Computed values

| compound | space group | system | theory | remark | volume [Å³ per atom] | expt. |
|---|---|---|---|---|---|---|
| Hf2CN | P4/mmm | - | r2SCAN meta-GGA | - | 12.0 | - |
| GeSi3O8 | R3m | - | DFT (PBE) | - | 18.2 | - |
| InB2P3 | R3 | +2% biaxial strain in the (11-20) plane | MACE-MPA-0+D3(BJ) (machine-learned potential) | - | 15.8 | - |
| cubic Sr₃AsSb | Pm3̄m, #221 | pressure: 1 GPa | PBEsol+D3(BJ) | - | 35.7 | - |
| orthorhombic SrCdAsBr | Pmm2, #25 | - | DFT (PBE) | - | 32.8 | - |
| orthorhombic CaMnO₃ | - | ↑↓↑↓ spin stacking of (110) planes | DFT (PBE) | - | 10.5 | - |
| cubic Ba₂PbSnO₆ | Fm3̄m, #225 | pressure: 6 GPa | DFT-LDA | - | 14.2 | - |
| GeSc2Se2Te2 | Imm2 | +1% uniaxial strain along [010] | DFT (PBEsol) | - | 25.5 | - |
| rhombohedral ordered Cd₀.₅Zn₀.₅Se | R3m, #160 | - | DFT (PBEsol) | - | 25.1 | - |
| monoclinic Nb₈CN₇ | C2/m, #12 | uniaxial strain ∥ [100]: +0.5% | PET-OMAD-S (machine-learned potential) | - | 10.5 | - |
| orthorhombic ordered Sn₀.₅Si₀.₅O₂ | Cmmm, #65 | -3% isotropic strain within the (001) plane | PET-OMat-S (machine-learned potential) | - | 9.8 | - |
| rhombohedral TeSO₆ | R3̄, #148 | pressure: 3 GPa | PET-MAD-S 1.6 (machine-learned potential) | - | 9.3 | - |
| monoclinic ordered W₀.₇₅Mo₀.₂₅S₀.₅Te₁.₅ | Pm, #6 | pressure: 2 GPa | PBE+D3(BJ) | - | 22.1 | - |
| bct Sn | I4/mmm | - | PBE+D3(BJ) | - | 27.3 | volume 29.51 Å³/atom (diffraction) |
| Os2Al3C | Pmn21 | at 8 GPa | DFT (PBE) | - | 13.8 | - |
| trigonal Mg₂ZnO₃ | P3̄m1, #164 | uniaxial strain ∥ [0001]: -2% | rigid-ion Morse (force field) | - | 9.3 | - |
| GeTiO3 | R-3 | - | MACE-MPA-0 (machine-learned potential) | - | 14.7 | - |
| Bi2SbTe3 | P-3m1 | - | PET-OMat-S (machine-learned potential) | doubtful: it relaxed to a cell whose proportions differ from the given one's by over 8% | 32.0 | - |
| cubic AuHg₃ | Pm3̄m, #221 | - | PET-OMat-S (machine-learned potential) | - | 22.6 | - |
| orthorhombic Ba₂Co₃As₂P₂ | Ibam, #72 | - | DFT (PBE) | - | 22.7 | - |
| tetragonal Pb₃STe₂ | I4/mmm, #139 | uniaxial strain ∥ [001]: +1.2% | DFT (PBE) | - | 33.5 | - |
| K2ClI | R-3m | - | RPBE | - | 42.7 | - |
| B1-MoN | - | - | r2SCAN meta-GGA | - | 10.1 | MoN (P63mc): volume 10.01 Å³/atom (diffraction) |
| rhombohedral Al₂B₃P₅ | R3m, #160 | - | DFT (PBEsol) | - | 14.8 | - |
| Fe | Fm-3m | - | r2SCAN meta-GGA | doubtful | 9.9 | volume 11.58 Å³/atom (diffraction) |
| tetragonal Fe₂CoNi₂ | I4mm, #107 | - | DFT (PBEsol) | - | 10.7 | - |
| orthorhombic MoPt₂Si₃ | Pmc2₁, #26 | - | DFT (PBEsol) | - | 14.5 | volume 14.57 Å³/atom (293 K, diffraction) |
| monoclinic ordered Ga₀.₅Al₀.₅N | Pm, #6 | +0.75% isotropic strain within the (100) plane | PET-OMat-S+D3(BJ) (machine-learned potential) | - | 8.9 | - |
| tetragonal Mo₃P | I4̄2m, #121 | - | DFT (PBEsol) | - | 14.2 | volume 14.46 Å³/atom (173 K, diffraction) |
| hexagonal ordered Ta₀.₅Nb₀.₅N | P6̄, #174 | -0.8% isotropic strain within the (0001) plane | DFT (PBEsol) | - | 11.1 | - |
| Sn5Si7 | P3m1 | +0.8% biaxial strain in the (10-10) plane | PET-OMAD-S (machine-learned potential) | - | 25.8 | - |
| tetragonal FeNi₂ | I4/mmm, #139 | +0.8% isotropic strain within the (001) plane | SevenNet-0 (machine-learned potential) | - | 10.8 | - |